DFT results

Within PET-OMat-S (machine-learned potential), Sc₂MoZn₅ in I4mm is found to have a bulk elastic modulus of 92 GPa.

Within GGA-PBEsol, RbBiTe₂ in R3̄m is found to have a C13 of 19.05 GPa, a C33 of 43.93 GPa, a C44 of 18.42 GPa, an isotropic Poisson ratio (VRH) of 0.268, a longitudinal wave velocity of the polycrystalline aggregate of 2.804 km/s and an isotropic aggregate VS of 1.578 km/s.

RbK₄CuO₂Se in P4/mmm was studied in MGGAC (remark: doubtful), where its orientationally averaged effective hole mass (harmonic average) equals 3.752 m0.

nickel metaphosphate (NiP₂O₆) in C2/m (cell parameters taken from NiV₂O₆) was studied in GGA-PBEsol, where its min. optical phonon freq. at Γ (imag. as negative) equals -306.3 cm-1.

Within rVV10, germanium ditelluride (GeTe₂) in P6₃mc is found to have an E_f of 0.1 eV/atom.

In experiments on unstrained InNbO4 (P2/c), the highest zone-centre phonon is 817 cm⁻¹ (powder, Raman spectroscopy). Within WC, indium niobate (InNbO₄) in F4̄3m (cell parameters taken from YNbO₄) (remark: without LO-TO splitting) is found to have a highest-frequency Γ mode without LO–TO splitting of 895 cm-1.

Within r2SCAN+rVV10, K₂HgSnSe₄ in I4̄2m (-3% equibiaxial strain in (001)) is found to have a total energy per atom referenced to zero strain of 9.772 meV per atom and a ⟨σ∥⟩ (tension positive) of -1.917 GPa.

Within r²SCAN, hexagonal perovskite barium nickelate is found to have a min. optical phonon freq. at Γ (imag. as negative) of 31.83 cm-1, a mean high-frequency relative permittivity of 5.556 and a mean long-wavelength refractive index of 2.357.

Experiment gives unstrained WCo3 (P63/mmc) a volume of 11.69 Å³/atom (diffraction). χ-WCo₃ (-3% equibiaxial strain in (0001)) was studied in r2SCAN+rVV10, where its volume equals 11 Å3/atom.

Sr₂Bi₂O₇ in Imma was studied in HSE, where its cell length a equals 7.774 Å, its b equals 10.78 Å, its lattice constant c equals 7.871 Å, its density ρ equals 7.101 g/cm^3, its mean distance to the closest neighbouring atom equals 2.140 Å and its min. O–1NN distance equals 2.035 Å.

Al2Se2Te in Immm was studied in HSE, where its bulk elastic modulus equals 55 GPa.

Within DFT-LDA, HfAgZnIn in P4mm is found to have an E_f of -0.2 eV/atom.

In experiments on unstrained BaAl2O4 (P6322), the volume is 14.82 Å³/atom (diffraction). Within HSE, BaAl2O4 in P6322 (+0.75% uniaxial strain along [1-100]) is found to have a volume of 15 Å3/atom.

In experiments on LaCrO3 (R-3c), the volume is 11.79 Å³/atom (diffraction). lanthanum chromite (LaCrO₃) in R3̄c was studied in WC (remark: not the ground state), where its volume equals 12 Å3/atom.

Ga5AlN4As2 in P3m1 was studied in r²SCAN, where its density ρ equals 5.294 g/cm^3, its mean distance to the closest neighbouring atom equals 1.986 Å, its cell length a equals 3.074 Å, its lattice constant c equals 22.28 Å and its average of the 4 shortest interatomic distances from the N site equals 1.885 Å.

WGe in P2₁3 was studied in DFT-LDA, where its DOS within ~0.2 eV of EF equals 0.623 states/eV per atom.